Simulation summary

C1 Mo2 N2 Nb1 [P3m1]; DFT-PBE; density of states within about 0.2 eV of the Fermi level: 0.323 states/eV per atom
Al1 Co1 Cu1 Nb1 [P4mm]; DFT-PBEsol; density: 7.729 g/cm³; mean distance to the nearest neighbour: 2.499 Å; lattice constant a: 2.797 Å; lattice constant c: 6.658 Å; mean distance from the Nb site to its 13 nearest neighbours: 2.767 Å
Hg1 Se4 Zn3 [P-43m]; PET-OMAD-S (machine-learned potential); transverse speed of sound in a polycrystal: 1.974 km/s; elastic Debye temperature: 228.6 K
NiAs-type titanium arsenide; DFT-r2SCAN; density of states within about 0.2 eV of the Fermi level: 0.766 states/eV per atom; Drude plasma energy (mean over directions): 3.573 eV; Drude plasma energy (in the basal plane): 3.144 eV; Drude plasma energy (along c): 4.305 eV; resistivity times mean free path, ρλ (mean over directions): 13.09 10⁻¹⁶ Ω m²; resistivity times mean free path, ρλ (in the basal plane): 16.64 10⁻¹⁶ Ω m²
C2 Si1 W1 [P-4m2]; WC; density of states within about 0.2 eV of the Fermi level: 0.674 states/eV per atom; mean Fermi velocity: 4.072 10⁵ m/s
full-Heusler TiRu2Al; PET-OMAD-S (machine-learned potential); volume: 14 Å³/atom
As1 Be1 Li1 [P4/nmm]; rSCAN; volume: 15 Å³/atom [experiment: volume 14.57 Å³/atom (diffraction)]
Cu1 S2 Sc1 [P3m1]; PET-OMAD-S (machine-learned potential); volume: 17 Å³/atom [experiment: volume 18.40 Å³/atom (diffraction)]
B32 lithium aluminide; PET-OMat-S (machine-learned potential); volume: 16 Å³/atom
Al2 In1 P3 [Imm2]; HSE06@PBE; calculated smallest direct gap: 2.354 eV
hexagonal titanium diboride; DFT-PBE; volume: 9 Å³/atom [experiment: volume 8.59 Å³/atom (diffraction)]
Ta2NbN3 [P-6m2]; PET-OMAD-S (machine-learned potential); shear modulus (Hill average): 196.0 GPa; Young's modulus (Hill average): 485.4 GPa; elastic constant C11: 548.8 GPa; elastic constant C12: 178.7 GPa; elastic constant C13: 159.6 GPa; elastic constant C33: 699.9 GPa
Sb1 Ti3 [P6_3/mmc]; DFT-r2SCAN; formation energy: -0.4 eV/atom
magnesium cyanamide [R-3m]; DFT (LDA); elastic constant C11: 161.4 GPa; elastic constant C12: 50.19 GPa; elastic constant C13: 67.80 GPa; elastic constant C33: 415.0 GPa; elastic constant C44: -2.46 GPa
hcp magnesium [P6_3/mmc], at 8 gigapascals; DFT-PBEsol; lattice constant a: 3.026 Å; lattice constant c: 4.849 Å; density: 2.099 g/cm³; mean distance to the nearest neighbour: 2.988 Å; shortest distance from Mg to its first shell of neighbours: 2.988 Å; longest distance from Mg to its first shell of neighbours: 3.026 Å [experiment: Mg (P63/mmc) at ambient pressure: a = 3.2, c = 5.2 Å; Mg (hex, P63/mmc) at ambient pressure: density 1.74 g/cm³]
Au1 Cu1 Sn2 [P-3m1]; DFT-r2SCAN; bulk modulus: 90 GPa
CaSi2 [Fm-3m]; DFT-r2SCAN; density of states within about 0.2 eV of the Fermi level: 0.415 states/eV per atom; mean Fermi velocity: 6.100 10⁵ m/s; Drude plasma energy (mean over directions): 6.168 eV; resistivity times mean free path, ρλ (mean over directions): 12.91 10⁻¹⁶ Ω m²; energy relative to the R-3m structure: 968.5 meV/atom
Be1 Hf1 Si1 [P6_3/mmc]; DFT-PBEsol; formation energy: -0.7 eV/atom
aluminum nitride, ε_[11-20] = -0.75%, uniaxial; HSE06@PBE; calculated band gap: 5.6 eV [experiment: unstrained AlN (P63mc): band gap 6.28 eV]
ZnSiN2 [R3m], -0.75% biaxial strain in the (0001) plane; SevenNet-l3i5+D3(BJ) (machine-learned potential); volume: 10 Å³/atom
Ag1 Al3 Cu1 [P3m1]; SevenNet-l3i5 (machine-learned potential); elastic constant C44: 18.02 GPa; Poisson's ratio (Hill average): 0.409; longitudinal speed of sound in a polycrystal: 4.607 km/s; transverse speed of sound in a polycrystal: 1.810 km/s; elastic Debye temperature: 238.9 K
C2 Os1 [Pmmn]; r2SCAN+rVV10; density of states within about 0.4 eV of the Fermi level: 0.280 states/eV per atom
Al1 Cu1 Ni1 [I4mm]; BLYP; calculated band gap: 0.0 eV
Si2 V1 Zr1 [P4/mmm]; DFT-PBEsol; lowest optical phonon at the zone centre (negative if imaginary): 99.82 cm⁻¹
lead fluoride [Fm-3m], at 10 gigapascals; DFT-r2SCAN; volume: 16 Å³/atom [experiment: PbF2 (Fm-3m) at ambient pressure: volume 17.38 Å³/atom (diffraction)]
N2 Ta1 V1 [P-6m2]; DFT-PBE; volume: 10 Å³/atom
A15 V3Pt [Pm-3n]; DFT-PBEsol; volume: 13 Å³/atom [experiment: volume 13.95 Å³/atom (diffraction)]
alpha-tin [Fd-3m], at 4 gigapascals; DFT-PBEsol; Poisson's ratio (Hill average): 0.335; longitudinal speed of sound in a polycrystal: 3.853 km/s; transverse speed of sound in a polycrystal: 1.921 km/s; elastic Debye temperature: 201.5 K [experiment: Sn (I41/amd) at ambient pressure: transverse speed of sound 1.67 km/s (298 K); Sn (beta (white tin), I41/amd) at ambient pressure: Poisson's ratio 0.33; Sn (gray, Fd-3m) at ambient pressure: Debye temperature 210 K (calorimetric, low-temperature limit); Sn (white, I41/amd) at ambient pressure: longitudinal speed of sound 3.3 km/s (298 K)]
CsRbBr2 [P4/mmm]; PET-OMAD-S (machine-learned potential); shear modulus (Hill average): 6.05 GPa; Young's modulus (Hill average): 15.51 GPa; highest zone-centre vibration of the computed cell: 88.70 cm⁻¹; energy of mixing from RbBr and CsBr in the Fm-3m structure: 8.922 meV/atom; Poisson's ratio (Hill average): 0.282; longitudinal speed of sound in a polycrystal: 2.353 km/s
RuO2 [P42/mnm], +1% uniaxial strain along [110], other dimensions held; DFT-PBEsol; density of states within about 0.2 eV of the Fermi level: 0.578 states/eV per atom; Drude plasma energy (mean over directions): 3.655 eV; resistivity times mean free path, ρλ (mean over directions): 11.55 10⁻¹⁶ Ω m²; energy relative to the unstrained cell: 1.690 meV/atom; uniaxial stress, positive in tension: 5.112 GPa [experiment: unstrained RuO2 (P42/mnm): plasma energy 5.22 eV (Drude term of Drude-Lorentz fit, bulk)]
calcium carbide-I [I4/mmm]; DFT-r2SCAN; lattice constant a: 3.872 Å; lattice constant c: 6.406 Å; density: 2.216 g/cm³; mean distance to the nearest neighbour: 1.695 Å; shortest distance from C to its first shell of neighbours: 1.254 Å; longest distance from C to its first shell of neighbours: 1.254 Å [experiment: a = 3.88, c = 6.38 Å (C11), density 2.22 g/cm³ (tetragonal, 298 K)]
Mg1 Se2 Zn1 [P-4m2]; DFT-PBEsol; elastic constant C33: 73.71 GPa; elastic constant C44: 26.23 GPa; Poisson's ratio (Hill average): 0.341; longitudinal speed of sound in a polycrystal: 4.399 km/s; transverse speed of sound in a polycrystal: 2.163 km/s; elastic Debye temperature: 249.8 K